DFT results

DFT-r2SCAN run on Ti3Nb3Au2 in R32 finished: volume = 17.1 Å³ per atom
DFT-PBEsol run on TaMo3Ru10Co2 in I4/mmm, at 7.5 GPa finished: density of states within about 0.4 eV of the Fermi level = 0.952 states/eV per atom
TM run on MnSn6 in Cmcm finished: net magnetic moment = 0.49 μB per atom
DFT-r2SCAN run on BaGeV2O8 in P-3m1 finished: bulk modulus = 85 GPa
non-SCC DFTB (tight binding) run on low quartz (SiO2) finished: volume = 12.3 Å³ per atom [observed: volume = 12.54 Å³/atom (diffraction)]
PET-OMAD-S (machine-learned potential) run on ordered Ta1.5Nb0.5O3 in P-1, -1.2% uniaxial strain along [100] finished: volume = 13.3 Å³ per atom
DFT-PBEsol run on ScTa3O9 in Pnma finished: lowest optical phonon at the zone centre (negative if imaginary) = 41.11 cm⁻¹, mean electronic relative permittivity = 5.901, long-wavelength refractive index (mean over directions) = 2.429
PET-OMAD-S+D3(BJ) (machine-learned potential) run on RbMg4Bi3 in P4/mmm finished: volume = 29.7 Å³ per atom